We ran AM05 on AgPt2 in #164 and found that its N(E) within ~0.2 eV of EF is 1.050 states/eV per atom, its Fermi-surface average of vF is 4.376 10⁵ m/s, its Drude plasma energy ħω_p averaged over directions is 7.086 eV, its ħω_p,ab is 7.699 eV, its free-carrier plasma energy in the c direction is 5.665 eV and its directionally averaged resistivity–mean free path product is 6.090 10⁻¹⁶ Ω m². When Al5N6Sc in #156 (biaxially strained by -3% in the (0001) plane) is calculated with DFT-r2SCAN, the elastic strain energy is 28.23 meV per atom and the ⟨σ∥⟩ (tension positive) is -14.09 GPa. We ran DFT-PBEsol on CrLaSi2 in #63 (remark: not the ground state) and found that its polycrystalline P-wave velocity is 5.814 km s⁻¹, its vt (polycrystal) is 3.318 km s⁻¹ and its θD from the mean sound velocity is 416.6 K. When CdKLiO2 in #156 is calculated with AFQMC, the cohesive energy per atom is 3.322 eV atom⁻¹. When SSeZn2 in #160 is calculated with MACE-MPA-0 (machine-learned potential), the cell volume per atom is 18.3 Å3/atom. When Zn5S2SeTe2 in Cm (+2% biaxial strain in the (001) plane) is calculated with DFT-HSE06, the cell volume per atom is 24.4 Å3/atom. When Au2GaSr in #166 is calculated with SOGGA11, the N(E) within ~0.2 eV of EF is 0.414 states/eV per atom and the Fermi-surface average of vF is 8.908 10⁵ m/s. We ran DFT-PBEsol on HfO6Zr2 in #8 and found that its total (electronic + ionic) dielectric constant is 22.6. When ZnCd5Se6 in P31m is calculated with optB86b-vdW (remark: doubtful: it includes the strain energy of another functional's geometry), the mixing enthalpy with respect to P63mc CdSe and P63mc ZnSe is 2.922 meV per atom. When Y3ScS8 in P1 is calculated with DFT-PBEsol, the bulk modulus is 79 GPa. When TiMo5Si4 in P4/mmm is calculated with DFT-r2SCAN, the crystallographic density Dx is 7.401 g cm⁻³, the average nearest-neighbor distance ⟨dNN⟩ is 2.630 Å, the lattice parameter along the a axis is 3.217 Å, the cell parameter along the c axis is 13.88 Å and the average distance from the Mo site to the atoms in its nearest-neighbour shell is 2.817 Å. When InMg3Ni2Rh2 in #69 is calculated with DFT-r2SCAN, the average distance from In to its 8 nearest neighbors is 2.668 Å. We ran DFT-HSE06 on Co2CsP2 in #139 (-0.8% strain applied along the [001] axis) and found that its N(E) within ~0.2 eV of EF is 0.191 states/eV per atom, its elastic strain energy is 0.313 meV per atom and its applied uniaxial stress (σ > 0 for tension) is -0.657 GPa. We ran DFT-PBEsol on Mo4Ta in #166 and found that its lowest Γ-point phonon frequency excluding acoustic modes (imaginary reported as negative) is 179.1 cm-1. When CaSe4Sn3 in #221 is calculated with DFT (LDA), the shear modulus (VRH average) is 30.32 GPa, the aggregate Young's modulus Y (VRH) is 78.07 GPa, the maximum zone-centre vibrational frequency of the computational cell is 182.8 cm-1, the Poisson's ratio (Voigt–Reuss–Hill average) is 0.287, the polycrystalline P-wave velocity is 4.186 km s⁻¹ and the vt (polycrystal) is 2.287 km s⁻¹. We ran r2SCAN+D3(BJ)-ATM on BBaFO3Zn in #174 (biaxially strained by +3% in the (11-20) plane) and found that its cell volume per atom is 14.0 Å3/atom. When unstrained BBaFO3Zn (P-6) is measured, the volume is 13.59 Å³/atom (diffraction).